Computed values

Within hybrid DFT (HSE06), rhombohedral Pb3GeTe3S in R3m, No. 160 is found to have a calculated smallest valence-to-conduction band separation at the same k-point of 0.72 eV.
Within r2SCAN+U, cubic WO2 in Fm-3m, No. 225 is found to have a calculated smallest valence-to-conduction band separation at the same k-point of 4.02 eV.
BeP2 in I-42d was studied in hybrid DFT (HSE06), where its calculated smallest valence-to-conduction band separation at the same k-point equals 1.82 eV and its calculated density equals 2.29 g cm⁻³. As measured, BeP2 (phase not stated) has a density of 2.49 g/cm³.
trigonal SrBi2O6 in P-31m, No. 162 was studied in hybrid DFT (HSE06), where its calculated smallest valence-to-conduction band separation at the same k-point equals 2.91 eV and its calculated band gap with SOC equals 2.81 eV. Measurements on SrBi2O6 (P-31m) find an optical gap of 2.0 eV (diffuse reflectance).
orthorhombic PtSiS in Pbca, No. 61 was studied in hybrid DFT (HSE06), where its calculated smallest valence-to-conduction band separation at the same k-point equals 2.10 eV, its calculated density equals 8.64 g cm⁻³ and its ΔE vs. competing phases equals 7 meV/atom.
triclinic Ga3AlTeSe3 in P1, No. 1 was studied in r2SCAN+D4, where its calculated smallest valence-to-conduction band separation at the same k-point equals 1.72 eV.
orthorhombic ordered Ge0.75Si0.25O2 in Immm, No. 71 was studied in DFT (r2SCAN), where its calculated smallest valence-to-conduction band separation at the same k-point equals 3.14 eV.
As2O5 in P41212 was studied in hybrid DFT (HSE06), where its calculated smallest valence-to-conduction band separation at the same k-point equals 3.66 eV.
Within hybrid DFT (HSE06), monoclinic NdCrOSe2 in C2/m, No. 12 (remark: 4f levels left out) is found to have a calculated smallest valence-to-conduction band separation at the same k-point of 1.07 eV.
CuPt2SnO7 in P-1 was studied in r2SCAN+U, where its calculated smallest valence-to-conduction band separation at the same k-point equals 1.08 eV.
monoclinic ordered W0.5Mo0.5O2 in P2/c, No. 13 was studied in r2SCAN+U, where its calculated smallest valence-to-conduction band separation at the same k-point equals 0.87 eV.
Within hybrid DFT (HSE06), orthorhombic BaGeO(TeO3)2 in Ama2, No. 40 is found to have a calculated smallest valence-to-conduction band separation at the same k-point of 3.88 eV.
Within hybrid DFT (HSE06), trigonal BaCd2P2 in P-3m1, No. 164 is found to have a calculated smallest valence-to-conduction band separation at the same k-point of 1.49 eV and a calculated band gap with SOC of 1.46 eV. In experiments on it, the band gap is 1.46 eV (powder, photoluminescence).
Within hybrid DFT (HSE06), orthorhombic Tl2HgSe2 in Cmc21, No. 36 is found to have a calculated smallest valence-to-conduction band separation at the same k-point of 1.39 eV.
Dy2AlVO6 in P21/c was studied in r2SCAN+U (remark: 4f levels left out), where its calculated smallest valence-to-conduction band separation at the same k-point equals 1.55 eV.